Simulation summary

Al₅GaP₃As₃ in P3m1, trigonal was studied in GFN1-xTB (tight binding), where its bulk modulus K equals 67 GPa.
GeSi₅ in Imm2, orthorhombic was studied in Tersoff (force field), where its volume per atom equals 20 Å^3/atom.
WSnS₂Se₂ in P3m1, trigonal was studied in r2SCAN+D3(BJ), where its density of states within about 0.4 eV of the Fermi energy equals 0.203 states/eV per atom.
SnAuAgLi in F-43m, cubic was studied in PET-OMat-S (machine-learned potential), where its elastic tensor component C11 equals 68.29 GPa, its elastic tensor component C12 equals 74.72 GPa and its elastic tensor component C44 equals 40.14 GPa.
Within PBE, CdZnSb₂O₇ in Imma, orthorhombic is found to have an electron effective mass m* of 0.18 m0.
Nb₄AsP₃ in Pmm2, orthorhombic ((001)-plane biaxial strain: +2%) was studied in PBEsol, where its volume per atom equals 16 Å^3/atom.
PbPt₆Sb in P4/mmm, tetragonal was studied in r2SCAN, where its density of states within about 0.2 eV of the Fermi energy equals 0.474 states/eV per atom.
Cu₇InO₄ in C2/m, monoclinic was studied in PBEsol, where its Voigt–Reuss–Hill shear modulus equals 7.10 GPa, its VRH Young's modulus equals 20.76 GPa, its Poisson's ratio νH in the Hill approximation equals 0.462, its longitudinal sound velocity vl (polycrystalline) equals 4.001 km/s and its S-wave velocity of the polycrystalline material equals 1.068 km/s.
A sheet of VTaAs2Br2 (+0.5% biaxial strain in its plane) was studied in PBEsol, where its mean nearest-neighbour distance equals 2.527 Å, its z_max − z_min of the atomic positions equals 3.361 Å, its smallest first-neighbour distance of vanadium equals 2.484 Å and its distance from V to its farthest first-shell neighbor equals 2.593 Å.
Within MACE-MPA-0 (machine-learned potential), RbO in Fm-3m is found to have a ΔHf of -0.7 eV/atom. In the lab, RbO (Immm) shows a formation enthalpy of -1.223 eV/atom (298 K).
GeY2S4 in I-4m2 (+1.5% uniaxial strain along [001]) was studied in HSE06@PBE, where its calculated minimum direct energy gap equals 1.996 eV.
Within WC, Y₂GaN₃ in P3m1, trigonal is found to have a calculated minimum direct energy gap of 1.425 eV.
Within MACE-MPA-0 (machine-learned potential), PtRh₅B₆ in R32, rhombohedral ((0001)-plane biaxial strain: -0.5%) is found to have a strain energy per atom of 0.526 meV/atom and an average in-plane stress (tensile positive) of -1.643 GPa.
Within PBE, TlSr in Pm-3m, cubic ((001)-plane biaxial strain: +1.2%) is found to have a volume per atom of 36 Å^3/atom. Experimentally, unstrained TlSr (Pm-3m) has a volume of 32.58 Å³/atom (diffraction).
Within PET-OMat-S (machine-learned potential), delafossite CoPdO₂ is found to have a volume per atom of 11 Å^3/atom.
LiBiSn2O6 in P4/mmm was studied in PBE, where its crystallographic density Dx equals 6.781 g/cm^3, its mean nearest-neighbour distance equals 2.188 Å, its unit-cell parameter a equals 4.054 Å and its mean distance between the tin site and the 6 closest atoms equals 2.046 Å.
WNb₂Ta₂C₅ in Imm2, orthorhombic was studied in PBE, where its density of states within about 0.2 eV of the Fermi energy equals 0.395 states/eV per atom.
rock salt hafnium(III) nitride was studied in MACE-MPA-0 (machine-learned potential), where its longitudinal sound velocity vl (polycrystalline) equals 5.758 km/s, its S-wave velocity of the polycrystalline material equals 3.061 km/s and its Debye temperature from elastic constants equals 449.3 K. Experimentally, it has a Debye temperature of 421 K (B1, calorimetric, computed per mole of metal atoms, not per mole of all atoms, low-temperature specific heat).
Within PET-MAD-S 1.6 (machine-learned potential), Au₃In₄P₇ in R3m, rhombohedral is found to have an elastic tensor component C44 of 13.00 GPa, a Poisson's ratio νH in the Hill approximation of 0.386, a longitudinal sound velocity vl (polycrystalline) of 4.030 km/s, a S-wave velocity of the polycrystalline material of 1.740 km/s and a Debye temperature from elastic constants of 204.3 K.
Within PBE, a sheet of MnBi2Te4 (+1.5% biaxial strain in its plane) is found to have an ionization potential of 4.7 eV.
Within PBE, TiFe₂LaO₆ in P3m1, trigonal is found to have a ΔHf of -2.0 eV/atom.
Within GFN1-xTB (tight binding), SiGe in R3m (-0.5% biaxial strain in the (11-20) plane) (remark: doubtful: the gap is so narrow that the bands may be inverted) is found to have an electron effective mass m* of 0.30 m0.
A nanosheet of BiAgCl₄ was studied in PBE (remark: doubtful), where its electron effective mass m* equals 0.66 m0.
GaAlAg₂Te₄ in I-4, tetragonal was studied in PET-MAD-S 1.6 (machine-learned potential), where its ΔHf equals -0.4 eV/atom.
Within MACE-MPA-0 (machine-learned potential), MoVC₂ in P4/mmm, tetragonal is found to have an elastic tensor component C44 of 126.0 GPa, a Poisson's ratio νH in the Hill approximation of 0.296, a longitudinal sound velocity vl (polycrystalline) of 8.857 km/s, a S-wave velocity of the polycrystalline material of 4.767 km/s and a Debye temperature from elastic constants of 741.2 K.
Ni₃PtSi₄ in Pm, monoclinic ((001)-plane biaxial strain: +0.5%) was studied in PBE, where its volume per atom equals 13 Å^3/atom.
half-Heusler MgCuBi in F-43m was studied in PW91, where its volume per atom equals 22 Å^3/atom.
Within rev-vdW-DF2, SiTe₃O in Cm, monoclinic is found to have a calculated band-gap energy of 0.0 eV.
Within PBEsol, Li₄Cl₃Br in C2/m, monoclinic ((001)-plane biaxial strain: -1.5%) is found to have a unit-cell parameter a of 11.89 Å, a b of 3.589 Å, a c-axis lattice parameter of 6.375 Å, a crystallographic density Dx of 2.650 g/cm^3, a mean nearest-neighbour distance of 2.510 Å and a smallest first-neighbour distance of bromine of 2.617 Å.
Within r2SCAN, Ag2MgPb in P63/mmc is found to have a volume per atom of 22 Å^3/atom.
Within r2SCAN, GaAl2N3 in C222 (+3% biaxial strain in the (100) plane) is found to have a calculated minimum direct energy gap of 3.444 eV. Measurements on GaAl2N3 (alloy, P63mc) find a band gap of 4.87 eV (film, optical transmittance and reflectance).
Nb₃TaC₄ in Pmm2, orthorhombic was studied in PET-MAD-S 1.6 (machine-learned potential), where its volume per atom equals 12 Å^3/atom.